Task: estimate the PBEsol result for Sn<sub>2</sub>GePb (Pmm2, #25).
Answer: density of states within about 0.2 eV of the Fermi level 0.172 states/eV per atom and mean Fermi velocity 6.172 10⁵ m/s

Task: estimate the LAK result for BeCdSi2P4 (I-4) (at 4 GPa).
Answer: hole mass (harmonic mean over directions) 0.343 m_e

Task: estimate the PET-OMAD-S (machine-learned potential) result for In<sub>10</sub>GaPb (C2, #5).
Answer: energy of formation 0.0 eV/atom

Task: estimate the MACE-MPA-0 (machine-learned potential) result for Fe<sub>3</sub>CoNi<sub>8</sub> (P2/m, #10) (+1.5% uniaxial strain along [001]).
Answer: energy relative to the unstrained cell 1.748 meV/atom and uniaxial stress, positive in tension 3.300 GPa

Task: estimate the r2SCAN+D3(BJ) result for 2H β-GaSe.
Answer: lowest optical phonon at the zone centre (negative if imaginary) 18.68 cm⁻¹

Q: What does MACE-MPA-0 (machine-learned potential) give for Li<sub>4</sub>SrN<sub>2</sub> (I4<sub>1</sub>/amd, #141)?
A: The energy of formation is -0.5 eV/atom.

Task: estimate the SevenNet-l3i5 (machine-learned potential) result for Sc5Al2As7 (C2/m).
Answer: bulk modulus 82 GPa

Q: What does rev-vdW-DF2 give for Ti<sub>2</sub>CTe<sub>2</sub> (I4/mmm, #139) (on the lattice of Hf2CTe2)?
A: The mean distance to the nearest neighbour is 2.486 Å and the mean distance from the Ti site to its 2 nearest neighbours is 2.215 Å.

Task: estimate the PBEsol result for SnSi<sub>5</sub> (P3m1, #156) (-2.4% biaxial strain in the (0001) plane).
Answer: volume 21 Å³/atom

Q: What does HSE06@PBE give for sinoite (Si<sub>2</sub>N<sub>2</sub>O) (+1% biaxial strain in the (001) plane)?
A: The calculated smallest direct gap is 6.363 eV.

Q: What does PBEsol give for Pb2ZrTiO6 (Pmm2) (+1% biaxial strain in the (010) plane)?
A: The energy relative to the unstrained cell is 1.582 meV/atom and the mean in-plane stress, positive in tension is 1.816 GPa.

Q: What does PBE+D3(BJ) give for W<sub>2</sub>O<sub>3</sub>S<sub>3</sub> (Cmm2, #35) (+1% uniaxial strain along [010], other dimensions held)?
A: The mean distance to the nearest neighbour is 1.988 Å, the shortest distance from W to its first shell of neighbours is 1.709 Å and the longest distance from W to its first shell of neighbours is 2.368 Å.

Task: estimate the MACE-MPA-0 (machine-learned potential) result for Nb<sub>3</sub>V<sub>3</sub>S<sub>8</sub> (Pm, #6).
Answer: lowest optical phonon at the zone centre (negative if imaginary) 71.21 cm⁻¹

Task: estimate the PBEsol result for a two-dimensional (2D) nanosheet of Hf<sub>3</sub>S<sub>5</sub>Se (-0.75% biaxial strain in its plane).
Answer: mean electron mass 0.36 m_e

Task: estimate the PBE result for Rb<sub>2</sub>MnSe<sub>2</sub> (Ibam, #72).
Answer: lattice constant a 7.354 Å, lattice constant b 13.87 Å, lattice constant c 6.691 Å, density 3.736 g/cm³, mean distance to the nearest neighbour 2.948 Å and shortest distance from Rb to its first shell of neighbours 3.510 Å
Experimentally, Rb2MnSe2 (Ibam) has a = 7.352, b = 13.711, c = 6.574 Å (diffraction, on the paper's own axes).

Task: estimate the MACE-MPA-0 (machine-learned potential) result for CoCu (P-6m2).
Answer: bulk modulus 162 GPa